compound; space group; functional; result; experimental value
Ag1 P1 Sr2; R-3m, no. 166; HSE06; "calculated minimum direct band gap 1.14 eV; bandgap calculated with spin–orbit coupling (SOC) 1.04 eV"; -
orthorhombic perovskite BaZrS3; -; r2SCAN+rVV10; calculated minimum direct band gap 1.33 eV; band gap = 1.7 eV (distorted perovskite, powder, photoluminescence and diffuse reflectance)
Be1 Mg2 Te4 Zn1; Pmn21, no. 31; HSE06; calculated minimum direct band gap 2.85 eV; -
IrPO4; Cmcm; r2SCAN; calculated minimum direct band gap 1.38 eV; -